Simulation summary

According to LDA, tetragonal YTaO4 (P-4m2) has an E_form of -3.44 eV per atom. Experimentally, YTaO4 (M' monoclinic, P2/c) has a formation enthalpy of -2067 kJ/mol, or -3.571 eV/atom (powder, 298 K, oxide melt solution calorimetry with literature oxide enthalpies).
At the GW (G0W0 from PBE) level, w-AlN shows a calculated E_g^dir of 5.595 eV. In experiments on AlN (P63mc), the band gap is 6.2 eV (adamantine, 300 K).
According to GGA-PBEsol, rhombohedral InGa4P2Sb3 (R3m) (-0.75% (0001) biaxial strain) has a cell length a of 4.166 angstrom, a c of 51.62 angstrom, a calculated density of 5.272 g/cm³, an average nearest-neighbor distance ⟨d_NN⟩ of 2.482 angstrom, a shortest In–X distance (X in the first shell) of 2.550 angstrom and a distance from In to its farthest first-shell neighbor of 2.818 angstrom.
According to PBE+D3(BJ), tetragonal AgAlSi2N4 (I-4) has a cell volume per atom of 10.6 Å3/atom.
According to r²SCAN, tetragonal Pb3ZrHf2O9 (P4mm) (remark: doubtful: it includes the strain energy of another functional's geometry) has an E_form of -2.82 eV per atom.
At the LDA level, trigonal GaAl2P3 (P3m1) shows a directionally averaged hole effective mass (harmonic mean) of 0.273 m0.
At the r²SCAN level, Pt2PdNiSi4 (Pm) shows a D(E) averaged from about 0.2 eV below to about 0.2 eV above E_F of 0.270 states/eV per atom.
At the LDA level, a free-standing 2D crystal of GeO shows an electron affinity (EA) of 3.81 eV.
At the LDA level, Li2AuAs (Fm-3m) shows an E_form of -0.51 eV per atom.
According to MACE-MPA-0 (machine-learned potential), LiYHf2O6 (P4/mmm) has a Hill-averaged shear modulus G_H of 67.10 GPa, a polycrystalline Young's modulus (Hill) of 177.6 GPa, a stiffness matrix element C11 of 313.7 GPa, a stiffness matrix element C12 of 70.35 GPa, a stiffness matrix element C13 of 99.97 GPa and a stiffness matrix element C33 of 344.6 GPa.
At the GGA-PBE level, Sc2AlIn3N6 (P1) (+1.5% biaxial strain in the (010) plane) shows a calculated bandgap of 1.58 eV.
At the GGA-PBE level, rhombohedral Er2Cr15Ga2C3 (R-3m) shows an E_form of -0.07 eV per atom.
At the GGA-PBE level, monoclinic GaAlO3 (Cm) (uniaxially strained by +1.5% along [100]) shows an average electron effective mass of 0.31 m0.
At the GGA-PBEsol level, a free-standing 2D crystal of CdTiCl6 (biaxial in-plane strain ε = +2.4%) shows an electron affinity (EA) of 5.80 eV.
According to AM05, rhombohedral NiCu4 (R-3m) (uniaxially strained by +2.4% along [0001]) has a D(E) averaged from about 0.2 eV below to about 0.2 eV above E_F of 0.472 states/eV per atom.
According to GGA-PBEsol, tetragonal CuInGeSe4 (I-4) (+2% (001) biaxial strain) has a strain energy of 2.066 meV atom⁻¹.